Formula  Space group  System  experiment  Theory  Remark  Result
In₂Rh  Fm-3m, #225  -  -  PET-MAD-S 1.6 (machine-learned potential)  -  K0 102 GPa
CuAu-ordered InGaP2  P-4m2  +1% uniaxial strain along [001]  unstrained InGaP2 (alloy, F-43m): band gap = 1.9 eV (295 K)  DD-r2SCANH  -  computed lowest direct band-gap energy E_dir 1.773 eV
Zr₃SSeTe₄  P3m1, #156  +2% biaxial strain in the (0001) plane, other dimensions held  -  hybrid DFT (HSE06)  -  computed bandgap energy 0.00 eV
ReNbSeTe₃  P3m1, #156  -  -  PBEsol+SOC  doubtful: a missing or small moment may come from starting with too little spin, or none  maximum site-projected spin moment 0.149 μ_B
Ta2NbW3  Cmmm  -  -  DFT-PBEsol  -  bulk resistivity at room temperature 6.5 μΩ cm
BaPdZn2  R-3m  +1.2% biaxial strain in the (0001) plane  -  HSE12s+SOC  -  computed bandgap energy 0.00 eV
BeCu2GeTe4  I-42m  on the lattice of BeCu2SiTe4  -  PET-OMAD-S (machine-learned potential)  -  wavenumber of the lowest-lying optical phonon at the Brillouin zone centre (negative if imaginary) 61.66 cm^-1
NiAs-type AlAs  P6₃/mmc, #194  +2.4% biaxial strain in the (0001) plane  unstrained AlAs (F-43m): volume = 22.67 Å³/atom (diffraction)  SCAN  -  average volume per atom 18.7 Å^3/atom
SnSr₂  Fm-3m, #225  -  -  DFT-PBEsol  -  average electron effective mass 0.49 m_0
Ag2ZnPbTe4  I-42m  -  -  PET-MAD-S 1.6 (machine-learned potential)  -  K0 42 GPa
SnGeSTe  Pm, #6  -0.5% biaxial strain in the (100) plane  -  DFT-PBEsol  -  wavenumber of the lowest-lying optical phonon at the Brillouin zone centre (negative if imaginary) 52.95 cm^-1
GaHf₂N  P6₃/mmc, #194  -  -  PET-OMat-S (machine-learned potential)  -  polycrystalline shear modulus in the Voigt-Reuss-Hill approximation 94.31 GPa; E_VRH 235.0 GPa; C11 271.4 GPa; C12 84.58 GPa; C13 107.1 GPa; C33 246.1 GPa
Cd₂MgS₂Se  Imm2, #44  -  -  PET-OMAD-S (machine-learned potential)  -  K0 55 GPa
Ga₂Al₂InPAs₄  Cm, #8  -  -  GFN1-xTB (tight binding)  -  average volume per atom 23.1 Å^3/atom
Al₂NP  R3m, #160  -  -  DFT-PBEsol  -  C44 48.31 GPa; isotropic Poisson ratio (VRH) 0.296; empirical Vickers hardness estimate 8.013 GPa; vL (polycrystal) 8.160 km/s; isotropic aggregate VS 4.394 km/s; θD from the mean sound velocity 592.9 K
TiTaN₂  Pmma, #51  -  -  DFT-PBEsol  -  average volume per atom 10.2 Å^3/atom